First-principles data

H4MnO2Cl2 [C2/m], +1.5% uniaxial deformation along [001] / HSE06 hybrid DFT (remark: not the ground state) / magnetization M: 0.6 μB/atom
LaFe4Al8 [I4/mmm], -2.25% isotropic strain within the (001) plane / PBEsol+SOC / magnetization M: 0.4 μB/atom
SmRuGe [P4/nmm], on the lattice of SmFeGe / HSE06 hybrid DFT / magnetization M: 2.0 μB/atom
MnPdSeS3 [Cm], -0.8% uniaxial deformation along [010] / DFT-LDA / magnetization M: 0.4 μB/atom
AuCuFe2O4 [P-6m2], using the AgCuFe2O4 cell parameters / DFT (PBEsol) / magnetization M: 0.3 μB/atom
UAs [Pm-3m] / DFT (PBEsol) / magnetization M: 1.3 μB/atom
MnN2Se2 [P-3m1] / HSE06 hybrid DFT / magnetization M: 0.6 μB/atom
Ti5Cu4Al [P4/mmm], using the Ti5Ru4Al cell parameters / r2SCAN meta-GGA / magnetization M: 0.4 μB/atom
K3CeAs2S8 [P21/c] / HSE06 hybrid DFT / magnetization M: 0.1 μB/atom
W3VTe8 [P-6m2] / rev-vdW-DF2 / magnetization M: 0.1 μB/atom
Ti4Mn3Pd [P4/mmm] / DFT-LDA / magnetization M: 0.0 μB/atom
rhombohedral BiFeO3 [R3c], +2% isotropic strain within the (11-20) plane / mTASK / magnetization M: 0.0 μB/atom [experiment: BiFeO3 (perovskite): saturation moment per atom 0.01 μB (in a saturating field, 5 K, weak ferromagnetism of canted antiferromagnet, epitaxial film, SQUID magnetometry)]
CrPt2Cd [P4/mmm], on the lattice of CrPt2Ag / HSE06 hybrid DFT / magnetization M: 0.0 μB/atom
Hf8NiCo3 [P4/mmm] / optPBE-vdW / magnetization M: 0.1 μB/atom
cubic BaRuO3 / MS-B86bl / magnetization M: 0.4 μB/atom [experiment: saturation moment per atom 0.16 μB (3C cubic perovskite)]
Lu2CrAlO6 [P4/mmm] / WC+U (remark: not the ground state) / magnetization M: 0.3 μB/atom
Fe12NiPd3 [Pm-3m], using the Fe12Co3Ni cell parameters / AM05 / magnetization M: 2.1 μB/atom
Hf2Fe2In [P4/mbm] / DFT (PBEsol) / magnetization M: 0.5 μB/atom
Cr2Pd3Pt5 [Pm], collinear AFM, moments changing sign from one (001) plane to the next / HSE06 hybrid DFT / magnetization M: 0.0 μB/atom
Pt2Cu2Mn [R-3m] / WC (remark: not the ground state) / magnetization M: 0.8 μB/atom
LaCoGe [P4/nmm] / DFT-LDA / magnetization M: 0.1 μB/atom
MnCoZn2 [I4/mmm], under an applied pressure of 6 GPa / DFT-LDA / magnetization M: 1.1 μB/atom
FeSe [R-3m] / DFT (PBEsol) / magnetization M: 0.0 μB/atom
Mn3Pt [Pm-3n] / DFT-LDA (remark: not the ground state) / magnetization M: 0.2 μB/atom
CrFe2AuN [P4/mmm] / PBEsol+SOC / magnetization M: 1.2 μB/atom
MnPtP [P4/nmm] / DFT (PBEsol) / magnetization M: 0.7 μB/atom
Nb3Fe8Zn [P3m1] / HSE06 hybrid DFT (remark: not the ground state) / magnetization M: 1.5 μB/atom
Mn4Co8ZnIn3 [Pm-3m], +1% isotropic strain within the (110) plane / r2SCAN meta-GGA / magnetization M: 1.5 μB/atom
TlRhCrO6 [P312] / DFT (PBEsol) / magnetization M: 0.0 μB/atom
Zr2IrCo [P4/mmm] / WC / magnetization M: 0.3 μB/atom
ReSnS2Se2 [P-3m1] / optB86b-vdW / magnetization M: 0.1 μB/atom
PuPt2Si2 [P4/nmm], +1.5% isotropic strain within the (001) plane / vdW-DF2 (remark: not the ground state) / magnetization M: 1.1 μB/atom